Formula & Space group & Functional & Remark & Calculated VBM–CBM gap [eV] & lab value \\
\hline
TmCuMgS3 & R3m & HSE & 4f levels left out & 2.5 & - \\
Ba2O6TaTl & No. 225 & HSE & - & 4.0 & - \\
BH2NO & No. 1 & an optimally tuned hybrid & - & 7.2 & - \\
BaLa2Au2ZnSb4 & I-42d & HSE & - & 0.2 & - \\
Ru4Sn2TiZr & No. 123 & r2SCAN+rVV10 & - & 0.1 & - \\
NNbO & No. 29 & HSE & - & 2.4 & NNbO (P21/c): optical gap = 2.1 eV (at an unstated temperature, on a film) \\
CrO6Rh3 & No. 146 & r²SCAN & - & 1.2 & - \\
BBe3Pd2 & No. 166 & DFT-LDA & - & 0.0 & - \\